DFT results

Measurements on unstrained NbMnSi (P-62m) find a volume of 14.07 Å³/atom (diffraction). NbMnSi (space group P-62m) (-1.5% (0001) biaxial strain) was studied in PET-OMat-S (machine-learned potential), where its average volume per atom equals 14 Å3/atom.
Within r2SCAN, Au2InGaO4 (space group C2/m) (uniaxial [001] strain of -1%) is found to have an average volume per atom of 13 Å3/atom.
Within r2SCAN, TaNiSi2 (space group I4/mmm) (under an applied pressure of 7.5 GPa) is found to have an average volume per atom of 13 Å3/atom.
Within PET-OMat-S (machine-learned potential), PdAu3 (space group I4/mmm) is found to have an average volume per atom of 17 Å3/atom.
In experiments on NbSi2 (P6422), the volume is 14.60 Å³/atom (diffraction). hexagonal NbSi2 was studied in MACE-MPA-0 (machine-learned potential), where its average volume per atom equals 15 Å3/atom.
As measured, unstrained LiCoO2 (R-3m) has a volume of 8.04 Å³/atom (298 K, diffraction). HT-LiCoO2 (+2% (0001) biaxial strain) was studied in PBE, where its average volume per atom equals 8 Å3/atom.
InGa2Al3N6 (space group P3m1) was studied in PET-OMat-S (machine-learned potential), where its average volume per atom equals 12 Å3/atom.
Within PBEsol, HfZrO4 (space group P21) (-1.5% biaxial strain in the (010) plane) is found to have an average volume per atom of 11 Å3/atom.
Li4CuAsF3 (space group P6/mmm) (at 3 GPa) was studied in MACE-MPA-0 (machine-learned potential), where its average volume per atom equals 13 Å3/atom.
Within PET-OMAD-S (machine-learned potential), InAsN2 (space group P-4m2) is found to have an average volume per atom of 14 Å3/atom.
Within PBEsol+D3(BJ), HgZnS2 (space group Cm) (-1.5% (010) biaxial strain) is found to have an average volume per atom of 22 Å3/atom.
Within PBEsol, Na2BaNBr (space group P4/mmm) (+2% (110) biaxial strain) is found to have an average volume per atom of 25 Å3/atom.
Within PET-OMAD-S (machine-learned potential), ScGaN2 (space group P-3m1) is found to have an average volume per atom of 10 Å3/atom.
SnPbZrNbO6 (space group Imm2) (+1.5% uniaxial strain along [100]) was studied in r2SCAN, where its average volume per atom equals 14 Å3/atom.
GeRuSe4 (space group Cmmm) (under an applied pressure of 2 GPa) was studied in PET-OMAD-S (machine-learned potential), where its average volume per atom equals 21 Å3/atom.
Within SevenNet-l3i5 (machine-learned potential), K2AgSbBr6 (space group Fm-3m) is found to have an average volume per atom of 36 Å3/atom.